Calculated properties

PbNi5Si (P4/mmm)
functional: PBEsol
density of states N(E) averaged over approximately E_F ± 0.2 eV: 0.249 states/eV per atom

Mg4As2N (I4/mmm)
functional: PBEsol
ΔH_f: -0.63 eV per atom

BiIn2Cu3 (Amm2), at 2.5 GPa
functional: PBEsol+D3(BJ)
density of states N(E) averaged over approximately E_F ± 0.2 eV: 0.328 states/eV per atom

TiMo3W2PtAl (Pm)
functional: HSE06
V/N: 15.3 Å³ per atom

Ti3N2O (C2/m)
functional: HSE12s
V/N: 9.4 Å³ per atom

6H-silicon carbide (P6_3mc), initially P63mc, polymorph 2
functional: PBEsol
V/N: 10.4 Å³ per atom
experiment: volume = 10.36 Å³/atom (6-layer polytype, diffraction)

Zr2Co2Hf3Si5 (Pmm2), lattice parameters set to Hf3Co2Pt2Si5 values
functional: PBEsol
magnetic moment per atom: 0.08 μ_B/atom

Pb4As2O (I4mm), lattice parameters set to Ba4As2O values
functional: HSE06
calculated direct band gap: 0.635 eV

RuCr3V2 (R-3m)
functional: PBEsol
magnetic moment per atom: 0.08 μ_B/atom

CoRuMo (P2_1/m)
functional: MACE-MPA-0 (machine-learned potential)
remark: without LO-TO splitting
maximum zone-center phonon frequency (no LO-TO splitting): 191 cm⁻¹

Na2CsAs (Pmmn)
functional: PBEsol+D3
remark: doubtful: the gap is so narrow that the bands may be inverted
hole effective mass m_h* harmonically averaged over directions: 1.045 m_e

Ta4V3W (P4/mmm)
functional: PET-OMAD-S (machine-learned potential)
G_Hill: 30.09 GPa
VRH Young's modulus: 85.56 GPa
elastic stiffness coefficient c11: 234.8 GPa
elastic stiffness coefficient c12: 154.3 GPa
elastic stiffness coefficient c13: 156.5 GPa
elastic stiffness coefficient c33: 236.0 GPa

C4H5Cl3O3 (P-1), at 6 GPa
functional: PBEsol+D3(BJ)
remark: doubtful
electron effective mass: 2.72 m_e

ordered In0.5Ga0.5S0.5Se0.5 (R3m), (0001) plane strained biaxially by -0.8%
functional: HSE06+D3
calculated direct band gap: 1.758 eV
E_strained − E_unstrained: 1.281 meV/atom
mean biaxial stress (tension positive): -0.901 GPa

Cd3SnSeTe3 (Amm2), under +1.5% shear between [100] and [010]
functional: LDA
density of states N(E) averaged over approximately E_F ± 0.2 eV: 0.149 states/eV per atom

ordered PbS0.2Te0.8 (R-3m), (11-20) plane strained biaxially by +0.75%
functional: vdW-DF-cx
calculated band gap: 0.67 eV